First-principles data

formula  symmetry  measured  functional  remark  heat of formation [eV atom⁻¹]
AuCd-type MoIr  -  -  PBE  -  -0.34
ordered In0.5Ga0.5P  R-3m  -  r²SCAN  -  -0.05
zinc-blende MgSe  F-43m  MgSe (rocksalt, Fm-3m): formation enthalpy = -272.3 kJ/mol (298 K)  PBE  -  -1.26
RuRhNiAl3  P4mm  -  PBEsol  -  -0.83
ZrNbC  R3m  -  PBE  -  -0.58
RhCu  P3m1  -  PET-OMAD-S (machine-learned potential)  -  0.05
CaAl2Si2-type BaMg2As2  P-3m1  -  PET-OMAD-S (machine-learned potential)  -  -0.94
TiMoGe4  P4/mmm  -  WC  -  -0.31
ordered SnSb0.75As0.25  Pm-3m  -  PBEsol  -  -0.02
B3 aluminum phosphide  -  formation enthalpy = -39.8 kcal/mol (298 K)  PET-OMAD-S+D3(BJ) (machine-learned potential)  -  -0.51
δ-TiCu  P4/mmm  TiCu (P4/nmm): formation enthalpy = -22.2 kJ/mol (powder, calorimetry)  PBE  -  -0.05
α-tantalum hemicarbide  -  formation enthalpy = -210 kJ/mol (298.15 K)  PBE  -  -0.65
ordered AlP0.25As0.75  R3m  -  LDA  doubtful: it includes the strain energy of another functional's geometry  -0.53
Ta2CuAl  P4/mmm  -  PBE  -  -0.06
Au2InSn  P-6m2  -  r²SCAN  -  -0.22
BAlNP  Pmm2  -  r²SCAN  -  -0.39
TiVC2  P4/mmm  -  MS2  doubtful: it includes the strain energy of another functional's geometry  -0.64
ordered Ge0.5Si0.5O2  I-4  -  PBEsol  -  -2.26
L12 LuPt3  Pm-3m  -  optB88-vdW  -  -1.09
MoVN2  P-6m2  -  PBEsol  -  -0.83
TiTaN2  P-6m2  -  PET-OMat-S (machine-learned potential)  -  -1.44
TaCo2Ag  P4/mmm  -  LDA  -  -0.01
ordered HgSe0.25Te0.75  P-4m2  -  PET-OMAD-S (machine-learned potential)  -  -0.15
ScAlGaN3  P3m1  -  r²SCAN  -  -1.20